Calculated properties

HgTe (space group P6_3/mmc), P = 0.5 GPa by optPBE-vdW -> average volume per atom 36.6 Å³ per atom; vs measured: HgTe (F-43m) at ambient pressure: volume = 34.01 Å³/atom (diffraction)